Simulation summary

With r2SCAN+U, we obtain for YbCuW2O8 (P2/c) (remark: the magnetic order is undecided) a net moment of 0.08 μB/atom.

Calculations on CuIn4 (Im-3m) with r2SCAN+rVV10 yield a bulk modulus of 56 GPa.

With an optimally tuned hybrid with spin-orbit coupling, we obtain for tetragonal HgBeSe2 (I-42d) a theoretical band gap of 2.05 eV.

With strained cells' levels (r2SCAN, without spin-orbit coupling), we obtain for rhombohedral ZnAlSbTe (R3m) an electrons' deformation potential of 4.1 eV.

Calculations on monoclinic Sc5GeSe5 (C2/m) with r²SCAN yield a width of the clear window above the lowest plasmon of 0.16 eV, a width of the hyperbolic range of photon energy of 0.00 eV, a chroma C* of 2, a lightness L* of 63, a redness a* of 0.00 and a yellowness b* of -2.

As measured, CaAlSi (P-6m2) has a superconducting temperature of 6.5 K (by susceptibility, resistivity and heat capacity, on a single crystal). Calculations on 1H-CaAlSi (P-6m2) with isotropic Eliashberg theory in r2SCAN yield a superconducting temperature by isotropic Eliashberg theory in r2SCAN of 5.1 K.

With r²SCAN, we obtain for orthorhombic Nb4SnC2 (Cmcm) a density of 8.18 g/cm³, an energy above competing phases of 110 meV/atom, a cohesive energy of 6.74 eV/atom and a states at Fermi level of 0.50 per eV per atom.

Calculations on tetragonal Sr4SbAsO (I4mm) with r²SCAN yield a net moment of 0.00 μB/atom.